DFT results

PBEsol gives the neutral As vacancy (site 4 of 5) in rhombohedral Ga4AlAs5 [R3m] (40-atom cell) a mean outward shift of the defect site's first shell of neighbours of -0.234 Å and a largest shift of a host atom of 0.604 Å.
HSE06 gives the neutral C vacancy (site 2 of 2) in 4H-silicon carbide (72-atom cell) a computed widest gap near the Fermi level of 2.089 eV and a computed gap between filled and empty levels of 0.000 eV. Experiment gives undoped SiC (4H, P63mc) a band gap of 3.3 eV.
PBE predicts that a (110) film of TiO2 (about 13 Å thick, with Se for the outermost O) (remark: doubtful: the gap is so narrow that the bands may be crossed or inverted) has a computed smallest direct gap of 0.077 eV.
PET-OMat-S (machine-learned potential) predicts that CsGaS2-mC16 [C2/c] has a volume of 33.1 Å³ per atom. As measured, it has a volume of 30.83 Å³/atom (diffraction).
PET-OMat-S (machine-learned potential) gives the (001) surface of rock-salt TiN [Fm-3m] (16.8 Å film) a surface energy of 1.11 J/m².
PBEsol gives orthorhombic CdZn3S2O2 [Amm2] a formation energy of -1.00 eV per atom.
PBE+D3(BJ) predicts that Rh replacing Pt (next to 6 Se) in trigonal Pt3S2Se4 [P-3m1] (1 in 12) has a substitution energy of -0.40 eV.
PBE gives monoclinic MgCdZn4O6 [Cm] a lattice constant a of 12.21 Å, a lattice constant b of 3.335 Å and a lattice constant c of 7.907 Å.